Computed values

Calculations on CuYSe2 (P21/c) with HISS yield a calculated maximum gap around the Fermi energy of 2.299 eV and a calculated HOMO-LUMO gap of 2.299 eV.
With DD-r2SCANH, we obtain for Se substituting for Br in Sr2TeBr2 (P-3m1) (1 in 12) a calculated maximum gap around the Fermi energy of 2.531 eV, a calculated HOMO-LUMO gap of 1.808 eV, a total spin moment m_s of the cell of 1 μ_B and a largest single-site spin moment (m_max) of 0.473 μ_B.
Calculations on neutral Se_i in Mg5CaSe6 (C2/m) (36-atom cell) with DD-PBE0 yield a calculated maximum gap around the Fermi energy of 3.264 eV and a calculated HOMO-LUMO gap of 3.264 eV.
Calculations on Pb3SSe2 (C2/c) with DFT-HSE06 yield a calculated maximum gap around the Fermi energy of 0.859 eV and a calculated HOMO-LUMO gap of 0.859 eV.
With DFT-HSE06, we obtain for In_Ge in SnGe2As4 (P-42m) (1 in 8) a calculated maximum gap around the Fermi energy of 0.549 eV and a calculated HOMO-LUMO gap of 0.000 eV.
Calculations on K2NiF4-type Ca2SiO4 (I4/mmm) with BEEF-vdW yield a calculated maximum gap around the Fermi energy of 4.526 eV and a calculated HOMO-LUMO gap of 4.526 eV.
With r2SCAN+SOC, we obtain for Al2Ga5N7 (Imm2) a calculated maximum gap around the Fermi energy of 2.632 eV and a calculated HOMO-LUMO gap of 2.632 eV.
Calculations on Al_Pt in calcium hexafluoroplatinate (CaPtF6) (R-3) (1 in 4) with DFT-PBEsol yield a calculated maximum gap around the Fermi energy of 2.654 eV and a calculated HOMO-LUMO gap of 0.000 eV.
Calculations on Ac2MnNiO6 (C2/m) with DD-RSH-CAM yield a calculated maximum gap around the Fermi energy of 2.734 eV, a calculated HOMO-LUMO gap of 2.734 eV and a largest single-site spin moment (m_max) of 3.083 μ_B.
With GW (G0W0 from r2SCAN), we obtain for Ti3La4O12 (R-3) a calculated maximum gap around the Fermi energy of 4.878 eV and a calculated HOMO-LUMO gap of 4.878 eV. In experiments on Ti3La4O12 (R-3), the band gap is 3.95 eV (powder, diffuse reflectance onset).
With DFT-HSE06, we obtain for a neutral Pd-on-La antisite in La2PdZnO6 (R-3) (30-atom cell) a calculated maximum gap around the Fermi energy of 2.136 eV, a calculated HOMO-LUMO gap of 2.136 eV, a total spin moment m_s of the cell of 1 μ_B and a largest single-site spin moment (m_max) of 0.585 μ_B.
Calculations on AlGa3Sb4 (Pm) with DFT-HSE06 yield a calculated maximum gap around the Fermi energy of 0.763 eV and a calculated HOMO-LUMO gap of 0.763 eV.
With DD-RSH-CAM, we obtain for As_O in cubic double perovskite strontium aluminum niobate (1 in 24) (remark: doubtful: the run may have ended in a false, metastable or unconverged electronic or spin state) a calculated maximum gap around the Fermi energy of 2.553 eV, a calculated HOMO-LUMO gap of 0.000 eV and a largest single-site spin moment (m_max) of 0.376 μ_B.
Calculations on Fe substituting for Ge in orthorhombic CuGeO3 (Pmma) (1 in 6) with HSE12s (remark: not the ground state) yield a calculated maximum gap around the Fermi energy of 3.450 eV, a calculated HOMO-LUMO gap of 0.000 eV, a total spin moment m_s of the cell of 10 μ_B and a largest single-site spin moment (m_max) of 4.093 μ_B. Experimentally, undoped CuGeO3 (orthorhombic chain germanate, Pmma) has a band gap of 3.5 eV (optical absorption).
Calculations on Zn_Cd (next to 3 S and 1 Se) in Cd6S4SeTe (P1) (1 in 24) with DFT-PBEsol yield a calculated maximum gap around the Fermi energy of 0.244 eV and a calculated HOMO-LUMO gap of 0.244 eV.
Calculations on N_O (next to 1 Si) in Ti2HfSiO8 (P2) (1 in 16) with DFT-HSE06 yield a calculated maximum gap around the Fermi energy of 2.930 eV, a calculated HOMO-LUMO gap of 2.930 eV, a total spin moment m_s of the cell of 1 μ_B and a largest single-site spin moment (m_max) of 0.668 μ_B.
With DSH, we obtain for AlIn3Sc3N7 (R3m) a calculated maximum gap around the Fermi energy of 2.659 eV and a calculated HOMO-LUMO gap of 2.659 eV.
Calculations on Te_S (site 5 of 5) in ZnCd2Mg2S5 (Imm2) (1 in 15) with DFT-HSE06 yield a calculated maximum gap around the Fermi energy of 2.788 eV and a calculated HOMO-LUMO gap of 2.788 eV.
With HSE06+D3(BJ), we obtain for As_S in Zr5S2Se8 (P-1) (1 in 4) a calculated maximum gap around the Fermi energy of 0.639 eV and a calculated HOMO-LUMO gap of 0.000 eV.
Calculations on sinoite (disilicon dinitride oxide) with evGW@r2SCAN yield a calculated maximum gap around the Fermi energy of 7.759 eV and a calculated HOMO-LUMO gap of 7.759 eV.
With DFT-HSE06, we obtain for Sb substituting for As (site 1 of 2) in Ga2Al2PAs3 (Pmm2) (1 in 12) a calculated maximum gap around the Fermi energy of 1.785 eV and a calculated HOMO-LUMO gap of 1.785 eV.
With B3LYP, we obtain for neutral In_Ga in Al2GaInN4 (Amm2) (32-atom cell) a calculated maximum gap around the Fermi energy of 3.302 eV and a calculated HOMO-LUMO gap of 3.302 eV.
With DFT-HSE06, we obtain for W_Mg in LiNbO3-type magnesium titanate (1 in 8) a calculated maximum gap around the Fermi energy of 3.250 eV, a calculated HOMO-LUMO gap of 1.654 eV and a total spin moment m_s of the cell of 2 μ_B. In the lab, undoped MgTiO3 (geikielite, R-3) shows a band gap of 3.7 eV.
With HSE06+D3(BJ), we obtain for Si_As in SbAsTe3 (Pnma) (1 in 8) (remark: doubtful) a calculated maximum gap around the Fermi energy of 0.286 eV.